Computed values

In the lab, TiO2 (P42/mnm) shows an ionisation energy of 7.57 eV (single crystal, (001) face, UPS work function plus XPS valence-band edge). DFT (PBE) gives the (001) surface of TiO2 (Pnma, orthorhombic) (d_slab = 4.5 Å) a VBM depth below vacuum of 6.35 eV.

PET-OMAD-S (machine-learned potential) gives the (11-20) surface of LiNbO3-type ZnGeO3 (d_slab = 7.5 Å) a surface energy σ of 1.16 J/m^2.

revPBE predicts that Cu4InGaAl2O8 (P2/m, monoclinic) (remark: doubtful: it includes the strain energy of another functional's geometry) has a mixing energy relative to Cu2InAlO4 and Cu2GaAlO4 in the Pnnm structure of 10.55 meV atom⁻¹.

Experimentally, bulk CdTe (F-43m) has a band gap of 1.5 eV (bulk). RPBE gives the (110) surface of sphalerite-type CdTe (d_slab = 11.7 Å) a theoretical smallest direct gap of 1.357 eV.

PBE+D3(BJ) gives neutral Cr on the vanadium site (Cr_V) in CrVS4 (P-6m2, hexagonal) (periodic cell with 24 atoms) a density of states N(E) averaged over approximately EF ± 0.4 eV of 0.358 states/eV per atom, a spin polarization near the Fermi level of -2.62 % and a maximum local spin moment of 0.241 Bohr magnetons.

SevenNet-l3i5 (machine-learned potential) gives the neutral Tl vacancy (V_Tl) (site 2 of 2) in Cs2Tl2Cl3F3 (R3m, rhombohedral) (pure-element reservoirs, 30-atom supercell) a ΔEf of 2.75 eV.

Experiment gives InAs0.50Sb0.50 (alloy, zinc blende, F-43m) a band gap of 0.11 eV (film, 5 K, magneto-infrared transmission). HSE06 hybrid DFT predicts that the (11-20) surface of In2AsSb (P3m1, trigonal) (d_slab = 6.8 Å) has a theoretical electronic band gap of 1.33 eV.

HSE06@PBE gives a 2D sheet of Cd2ZnCl6 (C2/m, monoclinic) (thickness 1 layer) a VBM depth below vacuum of 8.91 eV.

DFT (PBE) gives the (110) surface of MoNi (P4/mmm, tetragonal) (d_slab = 5.5 Å) a theoretical electronic band gap of 0.00 eV.

DFT (PBEsol) predicts that the (110) surface of TiCo2Al (P4/mmm) (8.3 Å film) has a workfunction of 4.56 eV.

PW91 predicts that the (11-20) surface of In2Bi (P63/mmc, hexagonal) (d_slab = 5.4 Å) has a workfunction of 4.09 eV.

DFT (PBEsol) gives the (110) surface of half-Heusler NiZnSb (d_slab = 10.3 Å) a theoretical electronic band gap of 0.00 eV.

DFT (PBE) predicts that N incorporated on the O sublattice (N_O) (site 2 of 5) in La5YO9 (R3, rhombohedral) (site fraction 1/18) has a substitutional energy of 5.72 eV.

DFT (PBEsol) predicts that Ga incorporated on the Li sublattice (Ga_Li) in LiCd (Fd-3m, cubic) (site fraction 1/16) (remark: doubtful: it includes the strain energy of another functional's geometry) has a substitutional energy of 0.29 eV.

r2SCAN meta-GGA predicts that neutral C on the N site (C_N) in Hf4CN3 (Pm-3m, cubic) (periodic cell with 32 atoms) has a mean outward NN displacement Δr around the defect of -0.024 angstrom and a displacement d_max of the most displaced host atom of 0.030 angstrom.

PET-OMat-S (machine-learned potential) predicts that Co2AlFe (P4/mmm) has a cell volume per atom of 11.5 Å3/atom.